2H-TaS2 (P63/mmc): theory against experiment

Plasma energy. Calculations give 3.08 eV with r2SCAN, from the Fermi surface, 3.08 eV with r2SCAN, from the optical spectrum, 3.172 eV with PBE+D3(BJ) and 2.31 eV with r2SCAN+rVV10, from the optical spectrum. In the lab it is 2.98 eV (single crystal, in the basal plane, in-plane reflectivity).

Density. Calculations give 6.96 g/cm³ with r2SCAN+rVV10, 7.044 g/cm³ with r2SCAN+D3(BJ), 6.94 g/cm³ with rev-vdW-DF2, 7.17 g/cm³ with vdW-DF3-opt2, 7.176 g/cm³ with PBE+D3(BJ), 7.09 g/cm³ with optB86b-vdW and 6.85 g/cm³ with r2SCAN+D4. In the lab it is 6.86 g/cm³ (hexagonal) and 6.93 g/cm³ (2s, x-ray).

Volume. Calculations give 19.82 Å³/atom with rVV10, 19.8 Å³/atom with r2SCAN+D4, 19.04 Å³/atom with vdW-DF-cx, 19.49 Å³/atom with r2SCAN+D3(BJ)-ATM, 19.13 Å³/atom with optB86b-vdW, 18.5 Å³/atom with LDA+SOC, 17.98 Å³/atom with HSE06+D3(BJ), 21.05 Å³/atom with BEEF-vdW, 19.9 Å³/atom with PBE+rVV10L, 18.93 Å³/atom with vdW-DF3-opt2, 17.89 Å³/atom with DFT (LDA), 19.16 Å³/atom with rev-vdW-DF2, 19.57 Å³/atom with optB88-vdW and 19.5 Å³/atom with r2SCAN+rVV10. Experiment gives 19.18 Å³/atom (diffraction).